1. CH3SiNO (Pnma), using the CH3GeNO cell parameters: rVV10 electron effective mass 1.01 electron masses
2. ZnPt3Sc4 (P4/mmm), +1.6% biaxial strain in (001), no Poisson relaxation: SG4 (remark: doubtful) energy relative to the unstrained cell 7.705 meV/atom
3. Au2Ba2STeF2 (P4mm): PET-MAD-S 1.6 (machine-learned potential) (remark: without LO-TO splitting) highest zone-center phonon 254 cm⁻¹
4. ScBN2 (C2/m), -2% uniaxial strain along [100]: rev-vdW-DF2 density of states within about 0.2 eV of the Fermi level 0.075 states/eV per atom
5. RbYIn2Br6 (R3), +1.6% biaxial strain in the (10-10) plane: PBEsol theoretical band gap 2.83 eV
6. SrPtH4 (Immm), +3.38% shear strain between [001] and [100]: revTPSS hole mass (harmonic mean over directions) 0.477 m_e, energy relative to the unstrained cell 0.607 meV/atom, shear stress 0.478 GPa
7. gamma-MnS: BLYP (remark: not the ground state) largest spin moment on one atom 4.262 μB; vs observed: ordered moment = 5 μB (wurtzite, for Mn)
8. IrSr2O4 (I4/mmm): r2SCAN+SOC density of states within about 0.2 eV of the Fermi level 0.326 states/eV per atom, largest spin moment on one atom 0.341 μB, largest orbital moment on one atom, in size 0.046 μB; vs observed: IrSr2O4 (tetragonal layered perovskite, I41/acd): ordered moment = 0.36 μB (single crystal, for Ir, single-crystal neutron scattering)
9. LiCrS2 (C2/m), at 6 GPa: PBEsol largest spin moment on one atom 2.567 μB; vs observed: LiCrS2 (phase not stated) at ambient pressure: ordered moment = 2.26 μB (for Cr, 4.2 K)
10. CdCoRhTi (F-43m): RPA@PBEsol (remark: doubtful: it includes the strain energy of another functional's geometry) formation energy -0.30 eV per atom
11. Mn2PbCl6 (P-31m), -2% [0001] uniaxial strain: PBEsol+DMFT largest lasting moment of a d shell in the paramagnet 4.851 μB, largest instantaneous moment of a d shell 4.865 μB
12. NbTaCaBaO6 (F-43m): r2SCAN+SOC volume 13.3 Å³ per atom